Crystal, Space group, Case, Method, Remark, Result, experiment
CaLaCd₂ intermetallic, "Fm3̄m, #225", -, WC, -, density of states within about 0.4 eV of the Fermi level 0.716 states/eV per atom, -
HfSSe, P2/m, -, HSE06@PBE, -, calculated band gap 1.36 eV, -
Fe2P-type Pt2Ge, P-62m, -, PBE, -, lattice constant a 6.820 Å; lattice constant c 3.541 Å; density 16.16 g/cm³; mean distance to the nearest neighbour 2.511 Å; mean distance from Ge to its 9 nearest neighbours 2.650 Å, "a = 6.68, c = 3.53 Å (Fe2P type)"
Fe₄CoPt₅ intermetallic, "P4/mmm, #123", -, SevenNet-l3i5 (machine-learned potential), -, volume 13.8 Å³/atom, -
SrTaNO₂(010) surface, "Pmc2₁, #26", 17.2 Å slab, PBEsol, -, surface energy 1.84 J/m2, -
LiMg₂Ga intermetallic, "Fm3̄m, #225", "(110)-oriented surface, 9.2 Å slab", LDA, -, mean distance to the nearest neighbour 2.808 Å; distance between the film's outermost nuclei 7.255 Å; shortest distance between two atoms 2.783 Å, -
alpha-PbO2-type stannic oxide(100) surface, -, 9.5 Å slab, HSE06@PBE, -, calculated smallest direct gap 2.869 eV, "SnO2 (Pbcn): band gap = 3.79 eV (film, (100) face, optical transmittance)"
Al₂B₂As₃Sb, "P1, #1", -, PBEsol, -, lattice constant a 3.677 Å; lattice constant b 6.524 Å; lattice constant c 6.723 Å; density 4.593 g/cm³; mean distance to the nearest neighbour 2.207 Å; mean distance from As to its nearest neighbour 2.116 Å, -
Sr2Pd2In, P-1, "Sn substituting for In, 1 in 6", PBEsol, -, substitution energy -0.46 eV, -
titanium(II) sulfide (TiS), "P6₃/mmc, #194", "(101̄0)-oriented surface, 11.3 Å slab", SevenNet-l3i5 (machine-learned potential), -, surface energy 0.75 J/m2, -
ordered CdS₀.₅Se₀.₅(112̄0) surface, "P3m1, #156", 4.3 Å slab, PBE, -, ionization energy 6.01 eV, -
In4Te2SeS, Cm, "sheet, 2 layers", LDA, -, calculated band gap 0.62 eV, -
Pd₆Ge₂Si, "P6̄2m, #189", -, PBE, without LO-TO splitting, top optical phonon 345 cm-1, -
CdI2-type MgBr2, P-3m1, "sheet, 2 layers", PBE+D2, -, electron affinity 2.63 eV, -
BiSbSe2Te, -, sheet, HSE06+D3(BJ), doubtful, ionization energy 5.53 eV, -
Cu2GaAlO4, Pnnm, -, MACE-MPA-0+D3(BJ) (machine-learned potential), -, bulk modulus 160 GPa, -